First-principles data

PBEsol+SOC predicts that CoPd [R-3m] (at 3 GPa) has an electronic density of states near the Fermi level (within about 0.2 eV) of 1.062 states/eV per atom, a max. atomic spin moment ms of 1.867 Bohr magnetons and a largest magnitude of the atomic orbital moment μL of 0.099 Bohr magnetons. In the lab, CoPd (alloy, Fm-3m) at ambient pressure shows an ordered moment of 2 μB (for Co, neutron diffuse scattering).